DFT results

Within DFT (PBEsol), a neutral Ti antisite on the Sb site (Ti_Sb) in Sb2Ti3W3 (R32) (32 atoms per supercell) is found to have a N(E) within ~0.4 eV of EF of 0.683 states/eV per atom. Ge2HfSi2Ti (C2) was studied in DFT (PBEsol), where its N(E) within ~0.2 eV of EF equals 0.339 states/eV per atom. The (110) facet of purple plague (AuAl2) (Fm-3m) (4.3 Å thick layer) was studied in DFT (PBE) (remark: doubtful), where its N(E) within ~0.2 eV of EF equals 0.443 states/eV per atom. The (100) surface of MgPb (Pmma) (13.3 Å film) was studied in DFT (r2SCAN) (remark: doubtful: it includes the strain energy of another functional's geometry), where its surface energy equals 0.38 J/m². O substituting for F (site 5 of 6) in NaAgF2 (Pm) (8.33% O) was studied in HSE06@PBE, where its calculated largest Eg near the Fermi energy equals 1.839 eV, its calculated energy gap between occupied and unoccupied states equals 1.839 eV, its total spin moment per cell equals 1 μ_B and its highest spin moment of any atom equals 0.374 μ_B. Al3GePt4 (R3) was studied in DFT (r2SCAN) (remark: doubtful: it includes the strain energy of another functional's geometry), where its formation energy per atom equals -0.88 eV per atom. The (11-20) facet of AlBN2 (P3m1) (5.7 Å thick layer) was studied in PET-OMAD-S+D3(BJ) (machine-learned potential), where its surface energy equals 1.27 J/m². Within r2SCAN+rVV10, the (001) facet of stishovite (silica) (6.7 Å thick layer) is found to have a CBM depth below vacuum of 3.99 eV. As measured, SiO2 (amorphous) has an electron affinity of 0.9 eV (300 K, approximate). Within DFT (LDA), rhombohedral BTO (R3m) is found to have a unit-cell edge length a of 5.601 angstrom, a unit-cell parameter c of 6.872 angstrom, a mass density of 6.222 g/cm3, a mean nearest-neighbor separation of 2.067 angstrom and a mean separation ⟨d⟩ between titanium and its 6 closest neighbors of 1.984 angstrom. Experimentally, it has a = 5.654, c = 6.954 Å (diffraction). Experimentally, BaTiO3 (P4mm) has a density of 6012 kg/m³, or 6.012 g/cm³. Within LAK, the (0001) facet of alpha-quartz germania (9.5 Å thick layer) (remark: doubtful: it includes the strain energy of another functional's geometry) is found to have a surface energy of 1.05 J/m². Within SevenNet-l3i5+D3(BJ) (machine-learned potential), HfO8TiZr2 (P-1) is found to have an excess enthalpy over a mechanical mixture of C2/m HfTi3O8 and C2/m HfZr3O8 of 12.60 meV per atom. Within DFT (PBE), the (11-20) surface of CdInAlO4 (R3m) (5.0 Å film) is found to have a calculated band gap of 0.90 eV. Within WC, the neutral O vacancy (V_O) (site 2 of 8) in Bi4CaCdO12 (Pm) (relative to the pure elements, supercell of 36 atoms) (remark: doubtful: it includes the strain energy of another functional's geometry) is found to have a ΔEf of 0.73 eV. Within PET-OMat-S (machine-learned potential), AlGa3P3Sb (Pmm2) is found to have a volume of 22.9 Å3/atom. Sn2GeSi (Pmm2) (under +0.5% of biaxial strain in the (001) plane ({001} on the underlying tetragonal axes)) was studied in DFT (LDA), where its N(E) within ~0.4 eV of EF equals 0.102 states/eV per atom. The neutral P vacancy (V_P) in K4P2Zn (R-3m) (relative to the pure elements, supercell of 28 atoms) was studied in MACE-MPA-0 (machine-learned potential), where its ΔEf equals 2.34 eV. Within DFT (PBE), Ag4Mg3Sc (Im-3m) is found to have a volume of 19.2 Å3/atom. The (100) facet of monoclinic cobalt monogermanide (5.7 Å thick layer) was studied in DFT (PBEsol), where its mean nearest-neighbor separation equals 2.342 angstrom, its slab thickness d between the centres of the outermost atoms equals 4.347 angstrom and its closest atom–atom distance equals 2.283 angstrom. Within PBE0@PBE, the (11-20) surface of GaAlB2N4 (P3m1) (4.3 Å film) is found to have a calculated direct gap Eg,dir of 3.538 eV. Within DFT (PBEsol), TaCo2Al (P4/mmm) is found to have a unit-cell edge length a of 2.777 angstrom and a unit-cell parameter c of 6.468 angstrom. The (0001) facet of Ni3Ti-type HfPd3 (20.9 Å thick layer) was studied in DFT (r2SCAN), where its N(E) within ~0.2 eV of EF equals 0.139 states/eV per atom. Within HSE06@PBE, the (101) surface of Hf2N2O (I4/mmm) (3.7 Å film) is found to have a calculated band gap of 4.00 eV. BaSTe2 (P-421m) was studied in DFT (r2SCAN), where its volume equals 34.0 Å3/atom. The neutral O vacancy (V_O) (site 4 of 6) in CdO2Zn (Cm) (relative to the pure elements, supercell of 36 atoms) was studied in DFT (PBE), where its ΔEf equals 2.84 eV.